DFT results

monoclinic AlBiO3 [C2/m], -1% (001) biaxial strain; PET-OMat-S+D3(BJ) (machine-learned potential); volume: 12.0 Å³ per atom
tetragonal W5TaNi2 [P-4m2]; EAM (force field); volume: 15.6 Å³ per atom
cubic V3CuN [Pm-3m]; PET-OMat-S (machine-learned potential); volume: 11.8 Å³ per atom
orthorhombic Mn4Pt2CuAg [C222]; HSE; volume: 15.3 Å³ per atom
triclinic C22H24S2 [P-1], at a pressure of 0.5 GPa; r²SCAN+D3(BJ); volume: 8.7 Å³ per atom; vs experiment: C22H24S2 (P-1) at ambient pressure: volume = 9.79 Å³/atom (300 K, diffraction)
tetragonal Nb3W2 [I4/mmm]; GGA-PBEsol; volume: 16.7 Å³ per atom
orthorhombic Tl2BiSbO8 [Immm]; GGA-PBEsol; volume: 13.8 Å³ per atom
Pb4Zn4Se2Te3S3 [Pm]; GGA-PBEsol (remark: doubtful: the cells may differ in a second way, such as a distortion that only some of them made, so their differences needn't come from the stated change); volume: 26.2 Å³ per atom
Ba2MgAg3Sn4 [P-4m2]; BEEF-vdW; volume: 28.7 Å³ per atom
rhombohedral NbNi3 [R-3m]; SOGGA11; volume: 13.0 Å³ per atom; vs experiment: NbNi3 (Pmmn): volume = 12.32 Å³/atom (diffraction)
monoclinic C2Br6Zn [P21/c], at a pressure of 2 GPa; rVV10; volume: 25.4 Å³ per atom
trigonal ScHfTaO6 [P-31c]; GGA-PBEsol; volume: 12.0 Å³ per atom